Simulation summary

1. Hg1 Pb2 Te4 Zn1 (Pmm2): N12 (remark: without LO-TO splitting) ω_max(Γ) 152 cm-1
2. B4 zinc oxide, -1% biaxial strain parallel to (10-10): PBEsol (remark: without LO-TO splitting) ω_max(Γ) 534 cm-1; vs measured: ZnO (P63mc): highest zone-centre phonon = 552 cm⁻¹ (the silent B1 mode, at 10 K, by inelastic neutron scattering, on a single crystal)
3. La2AlGa (Amm2): HSE06 (remark: without LO-TO splitting) ω_max(Γ) 272 cm-1
4. La3In2Ga (P-3m1), +0.75% uniaxial strain along [11-20]: HSE06 (remark: without LO-TO splitting) ω_max(Γ) 147 cm-1
5. 3C-silicon carbide, +0.5% biaxial strain parallel to (110): PBEsol (remark: without LO-TO splitting) ω_max(Γ) 782 cm-1; vs measured: unstrained SiC (3C (zinc blende), F-43m): highest zone-centre phonon = 797.5 cm⁻¹ (292 K, FTIR reflectance)
6. Al1 In5 P4 Sb2 (P3m1), ε = +1.5% along [1-100], all other strain components zero: SevenNet-l3i5 (machine-learned potential) (remark: without LO-TO splitting) ω_max(Γ) 406 cm-1
7. Al1 In1 Li2 Se4 (I-4): PET-OMAD-S+D3(BJ) (machine-learned potential) (remark: without LO-TO splitting) ω_max(Γ) 399 cm-1
8. ordered Ge0.5Si3.5C (R3m): MACE-MPA-0 (machine-learned potential) (remark: without LO-TO splitting) ω_max(Γ) 620 cm-1
9. N1 Nb1 Ta1 (P4/nmm): PBEsol (remark: without LO-TO splitting) ω_max(Γ) 590 cm-1
10. Au1 Ni1 Pd4 (P4/mmm): MACE-MPA-0 (machine-learned potential) (remark: without LO-TO splitting) ω_max(Γ) 217 cm-1
11. As1 Ni1 Se1 (Pmn2_1): PBEsol (remark: without LO-TO splitting) ω_max(Γ) 265 cm-1
12. Ag1 Mn1 O2 (C2/m), biaxially strained by +2% in the (100) plane, cell otherwise fixed: HSE06 (remark: not the ground state; without LO-TO splitting) ω_max(Γ) 637 cm-1
13. Cl6 Cs1 Mo1 Na1 (P312): PBEsol (remark: without LO-TO splitting) ω_max(Γ) 326 cm-1
14. As2 Ba1 Ti1 (P6_3/mmc): PET-OMat-S (machine-learned potential) (remark: without LO-TO splitting) ω_max(Γ) 237 cm-1
15. full-Heusler Co2FeAl, biaxially strained by -3% in the (001) plane, cell otherwise fixed: SevenNet-0 (machine-learned potential) (remark: without LO-TO splitting) ω_max(Γ) 357 cm-1
16. H1 I2 K1 (I4/mcm): PBEsol (remark: without LO-TO splitting) ω_max(Γ) 896 cm-1
17. Hg3 S1 Se2 (Cmc2_1): Stillinger-Weber (force field) (remark: without LO-TO splitting) ω_max(Γ) 338 cm-1
18. V6N (P-31m): HSE06 (remark: without LO-TO splitting) ω_max(Γ) 691 cm-1
19. Ca2 H5 Ir1 (I4mm): N12-SX (remark: without LO-TO splitting) ω_max(Γ) 2067 cm-1
20. C1 N1 V1 Zr3 (Imm2), at the lattice parameters of Ti3VCN: PBEsol (remark: without LO-TO splitting) ω_max(Γ) 873 cm-1
21. Co1 Fe3 Mn2 (P4/mmm), at p = 10 GPa: SevenNet-l3i5 (machine-learned potential) (remark: without LO-TO splitting) ω_max(Γ) 434 cm-1
22. ScCu2Sn3 (P6/mmm), on the lattice of ScCu2Al3: PBEsol (remark: without LO-TO splitting) ω_max(Γ) 410 cm-1
23. zinc selenide (P3m1), at the lattice parameters of ZnS: PBEsol (remark: without LO-TO splitting) ω_max(Γ) 294 cm-1; vs measured: unstrained ZnSe (zincblende, F-43m): highest zone-centre phonon = 207 cm⁻¹ (Raman scattering)
24. Ni2AuIn (P4/mmm): optB88-vdW (remark: without LO-TO splitting) ω_max(Γ) 209 cm-1